First-principles data

ordered Na$_{0.4}$K$_{0.6}$Br [C2/m, monoclinic] was studied in DFT (PBEsol), where its static ε$_r$ equals 6.4.
Within DFT (PBEsol), PbMgSSe [C2/m, monoclinic] is found to have a theoretical E$_g$^dir of 0.999 eV.
Within HSE06 hybrid DFT, RaAu$_2$F$_6$ [Immm, orthorhombic] is found to have an average volume per atom of 18.7 Å³ per atom.
Within HSE06 hybrid DFT, Ta$_2$MoNi [P4/mmm, tetragonal] is found to have a B$_0$ of 229 GPa.
ordered Sn$_{0.875}$Ge$_{0.125}$AsSe [P2, monoclinic] was studied in r2SCAN+D3(BJ), where its lowest Γ-point phonon frequency excluding acoustic modes (imaginary reported as negative) equals 20.43 1/cm.
BSF [R3m, rhombohedral] (fixed BSeF cell) was studied in ωB97X, where its theoretical band-gap energy equals 9.83 eV.
bronze-phase TiO$_2$ was studied in RS-DDH, where its theoretical band-gap energy equals 4.58 eV. Experimentally, it has a band gap of 3.0 eV (TiO2 (B), n-type).
tetragonal BKP2Rb2 [#139] was studied in r2SCAN meta-GGA, where its average volume per atom equals 35.6 Å³ per atom.
Within DFT (PBEsol), InGaAlBP$_4$ [I-4, tetragonal] is found to have a lowest Γ-point phonon frequency excluding acoustic modes (imaginary reported as negative) of 112.9 1/cm.
TaAu [Cmme, orthorhombic] was studied in HSE06 hybrid DFT, where its theoretical band-gap energy equals 0.00 eV.
Within GW (G₀W₀@PBE), BeH$_2$ [I-42d, tetragonal] is found to have a theoretical E$_g$^dir of 8.402 eV.
Within PET-MAD-S 1.6 (machine-learned potential), PtPd$_2$Al [Fmmm, orthorhombic] is found to have an average volume per atom of 14.7 Å³ per atom.
Within PBEsol+DMFT, ordered Nb$_2$Ge$_{0.5}$Si$_{0.5}$N [P-6m2, hexagonal] is found to have a highest long-lived on-site d-electron moment in the paramagnetic (PM) phase of 0.100 Bohr magnetons, a largest instantaneous d-shell moment m$_{inst}$ of 1.688 Bohr magnetons and a ratio of the quasiparticle effective mass to the band mass of 1.084.
Within HSE06+BSE, YScO$_4$ [Cm, monoclinic] (biaxial ε$_∥$ = -1%, (010) plane) is found to have an E$_b$^exc of the direct-exciton ground state of 1.198 eV, a spectral position of the lowest-energy bright exciton of 4.344 eV and a refractive index at 589 nm including excitonic effects of 2.125.
Within DFT-LDA, CuPtAg$_4$ [C2/m, monoclinic] is found to have a lowest Γ-point phonon frequency excluding acoustic modes (imaginary reported as negative) of 67.42 1/cm.
Within r2SCAN meta-GGA, InGa5ScN7 [R3m] is found to have a theoretical E$_g$^dir of 1.411 eV.
Cs2Ca2SbBi [P4mm] was studied in HISS+SOC, where its lowest Γ-point phonon frequency excluding acoustic modes (imaginary reported as negative) equals 40.29 1/cm.
Rb$_4$CdP$_2$ [R-3m, rhombohedral] was studied in PBEsol+D3(BJ), where its effective mass of electrons equals 0.27 mₑ.
In$_3$Sn$_2$PbSb$_3$ [R3, rhombohedral] was studied in DFT (PBEsol), where its longitudinal sound velocity v$_l$ (polycrystalline) equals 3.003 km/s, its v$_t$ (polycrystal) equals 1.575 km/s and its θ$_D$^el equals 171.3 K.
Y$_2$IrPdC [P4/mmm, tetragonal] was studied in HSE06 hybrid DFT, where its ΔH$_f$ equals -0.84 eV/atom.
FeRh$_2$In [P4/mmm, tetragonal] (-1.5% axial strain in the [100] direction) was studied in HSE06 hybrid DFT (remark: without LO-TO splitting), where its ω$_{max}$(Γ) equals 262 1/cm.
Sc2GeO5 [Cmc21] was studied in r2SCAN+rVV10, where its effective mass of electrons equals 0.66 mₑ.
Within r2SCAN+rVV10, CoNi$_3$ [R-3m, rhombohedral] (biaxial ε$_∥$ = +0.8%, (0001) plane) is found to have a DOS near E$_F$ (about ±0.2 eV) of 1.083 states/eV per atom, an avg. Fermi velocity v$_F$ of 3.391 10⁵ m/s, a degree of spin polarisation around E$_F$ of -74.19 %, a highest spin magnetic moment among all atomic sites of 1.942 Bohr magnetons, an E$_{strain}$ of 2.279 meV atom⁻¹ and a ⟨σ$_∥$⟩ (tension positive) of 3.949 GPa. Experimentally, unstrained CoNi3 (alloy, Fm-3m) has an ordered moment of 1.9 μB (for Co, neutron diffuse scattering).
ScInCO [P6$_3$mc, hexagonal] was studied in MS0, where its average volume per atom equals 14.0 Å³ per atom.
Ti6In2N [Fm-3m] was studied in DFT-LDA, where its theoretical band-gap energy equals 0.00 eV.
Within DFT (PBEsol), rhombohedral CuF6Mn [#148] (on the lattice of MnAgF6) is found to have a theoretical band-gap energy of 0.00 eV.
Ta$_4$Rh [I4/m, tetragonal] was studied in MS0, where its average volume per atom equals 16.7 Å³ per atom.
Within HSE06 hybrid DFT, ordered In$_{0.8}$Al$_{0.2}$As$_{0.6}$Sb$_{0.4}$ [R3m, rhombohedral] (+1.5% (0001) biaxial strain, out-of-plane dimension fixed) is found to have a theoretical band-gap energy of 0.00 eV.
Within DFT (PBEsol), rock-salt SnTe [Fm-3m] (+3% uniaxial strain along [110], other dimensions held) is found to have an E$_{strain}$ of 6.755 meV atom⁻¹ and a uniaxial normal stress (compression negative) of 2.433 GPa.
RbScO$_2$ [P6$_3$/mmc, hexagonal] was studied in CAM-B3LYP, where its theoretical E$_g$^dir equals 8.771 eV.
Within rSCAN, RhSn2 [Fm-3m] is found to have an average volume per atom of 21.4 Å³ per atom. As measured, RhSn2 (I4/mcm) has a volume of 19.37 Å³/atom (diffraction).
Within r2SCAN meta-GGA, HfIn$_3$N$_4$ [Pm-3m, cubic] (biaxial ε$_∥$ = +1.6%, (110) plane) is found to have a D$_{calc}$ of 9.267 g cm⁻³, a mean nearest-neighbour (NN) spacing of 2.338 Å, a smallest first-neighbour distance of indium of 2.338 Å, a maximum first-shell In–neighbour separation r$_{max}$ of 2.374 Å and a (110) out-of-plane strain of -1.578 %.